We ran HSE06 on HgMg3Se3Te in P3m1 (-2.4% biaxial strain in the (11-20) plane) and found that its min. optical phonon freq. at Γ (imag. as negative) is 23.97 cm-1.

When La2RuPd in P4/mmm is calculated with GGA-PBEsol (remark: without LO-TO splitting), the highest phonon wavenumber at q = 0 (without LO–TO splitting) is 149 cm-1.

When CsCl-type TiRu (uniaxial [111] strain of -1.5%) is calculated with HSE06, the min. optical phonon freq. at Γ (imag. as negative) is 231.2 cm-1.

When Ca2Zn3O5 in R-3m is calculated with PET-MAD-S 1.6 (machine-learned potential), the C44 is 58.10 GPa, the Poisson's ratio (Voigt–Reuss–Hill average) is 0.339, the speed of sound (longitudinal, polycrystalline) is 6.316 km/s, the transverse elastic wave velocity in the polycrystal is 3.116 km/s and the θD from the mean sound velocity is 466.2 K.

We ran PET-OMat-S (machine-learned potential) on Sc3NiGa2Al3 in P-62m and found that its formation energy per atom is -0.67 eV/atom.

We ran r2SCAN+rVV10 on Co4P4Se3S in R3 and found that its atomic volume is 14.1 Å³ per atom.

When AgGa3As2Se2 in P-4m2 is calculated with PET-OMAD-S (machine-learned potential), the min. optical phonon freq. at Γ (imag. as negative) is 41.53 cm-1, the average lattice thermal conductivity at 300 K is 3.183 W/(m K), the κL (⊥ c, 300 K) is 3.894 W/(m K), the c-axis phonon thermal conductivity κph at T = 300 K is 1.762 W/(m K) and the average lattice thermal conductivity of the isotopically pure crystal at 300 K is 3.216 W/(m K).

When 9R-BaRuO3 is calculated with r2SCAN+SOC, the atomic volume is 13.7 Å³ per atom. Experiment gives it a volume of 13.78 Å³/atom (diffraction).

We ran r²SCAN on CsGaH4 in F-43m and found that its calculated electronic band gap is 5.13 eV.

When ordered ZnSe0.25S0.5Te0.25 in I-4 is calculated with r²SCAN (remark: without LO-TO splitting), the highest phonon wavenumber at q = 0 (without LO–TO splitting) is 302 cm-1.

When RuWO5 in I4mm is calculated with HSE06 (remark: doubtful), the min. optical phonon freq. at Γ (imag. as negative) is -1061 cm-1.

We ran r2SCAN+SOC on Na2TiCrSe4 in P2/m and found that its calculated electronic band gap is 0.00 eV.

We ran BEEF-vdW on CuAu-ordered CuInS2 in P-4m2 ((100) in-plane biaxial strain of +3%, no out-of-plane cell relaxation) (remark: without LO-TO splitting) and found that its highest phonon wavenumber at q = 0 (without LO–TO splitting) is 257 cm-1. Measurements on unstrained CuInS2 (I-42d) find a highest zone-centre phonon of 328 cm⁻¹ (infrared spectroscopy).

When CdHg2Zn3Se6 in P3m1 is calculated with r²SCAN, the formation energy per atom is -0.60 eV/atom.

When GaCl2I in C2/m is calculated with GW (G0W0@PBE), the calculated Eg^dir is 5.453 eV.

When SrIrCuZn in R3m (-0.5% uniaxial strain along [1-100]) is calculated with HSE06, the atomic volume is 21.4 Å³ per atom.

When Pt2Mo-type VNi2 in Immm (+0.8% biaxial strain in the (010) plane) is calculated with HSE06, the calculated electronic band gap is 0.00 eV.

When ordered In0.5Ga0.5S0.25Se0.75 in Cm is calculated with LDA, the effective mass of electrons is 0.10 m0.

When ordered BaZr0.5Ti0.5N2 in P4mm ((001) biaxial strain, ε = +2.4%) is calculated with r²SCAN, the min. optical phonon freq. at Γ (imag. as negative) is 77.37 cm-1.

We ran PET-MAD-S 1.6 (machine-learned potential) on Cd4Zn3S5Te2 in R3m (P = 4.5 GPa) and found that its atomic volume is 23.5 Å³ per atom.

When TaCr2 in Fd-3m (uniaxial [111] strain of -2%) is calculated with HSE06, the calculated electronic band gap is 0.00 eV.

We ran r²SCAN on MoZn7 in Fm-3m and found that its atomic volume is 14.3 Å³ per atom.

We ran LAK on CaBr2 in Fm-3m and found that its atomic volume is 30.7 Å³ per atom. In experiments on CaBr2 (Pnnm), the volume is 32.74 Å³/atom (diffraction).

We ran GGA-PBEsol on WMo2 in Fmmm and found that its calculated electronic band gap is 0.00 eV.

When CoPt3 in Pm-3m (-1.5% biaxial strain in the (001) plane) is calculated with LDA, the calculated electronic band gap is 0.00 eV.

When BaAl2Se4 in I422 is calculated with GGA-PBEsol, the effective mass of electrons is 0.36 m0.

We ran optPBE-vdW on ordered Sn0.25Ge0.625Si0.125 in P3m1 (uniaxial [0001] strain of +3%) and found that its min. optical phonon freq. at Γ (imag. as negative) is 42.49 cm-1.

When NiCu3Ag2 in P-3m1 (+2% strain along the [0001] axis, no transverse cell relaxation) is calculated with r2SCAN+SOC, the average DOS within approximately ±0.2 eV of the Fermi level is 0.456 states/eV per atom, the E_strained − E_unstrained is 3.768 meV/atom and the tension-positive uniaxial stress is 4.120 GPa.

When BeZn2STeSe in C2 is calculated with GGA-PBEsol, the directionally averaged hole effective mass (harmonic mean) is 0.294 m0, the modulus of rigidity (Hill average) is 32.98 GPa, the E_Hill is 84.98 GPa, the highest Γ-point phonon frequency of the simulation cell is 501.2 cm-1, the ΔE_mix vs. Imm2 BeZn2SSe2 and Imm2 BeZn2STe2 is 8.060 meV/atom and the Poisson's ratio (Voigt–Reuss–Hill average) is 0.288.

We ran GGA-PBEsol on AlTaO4 in Cmmm and found that its formation energy per atom is -2.95 eV/atom.

We ran HSE06 on LaGa6Zn in P4/mmm and found that its calculated electronic band gap is 0.00 eV.

We ran GGA-PBEsol on ordered In0.25Ga0.5Al0.25Sb0.25As0.75 in Amm2 and found that its modulus of rigidity (Hill average) is 32.11 GPa, its E_Hill is 81.69 GPa, its highest Γ-point phonon frequency of the simulation cell is 320.4 cm-1, its ΔE_mix vs. Amm2 InGa2AlSb4 and Amm2 InGa2AlAs4 is 38.99 meV/atom, its Poisson's ratio (Voigt–Reuss–Hill average) is 0.272 and its theoretical Vickers hardness (Hv, empirical model) is 4.849 GPa.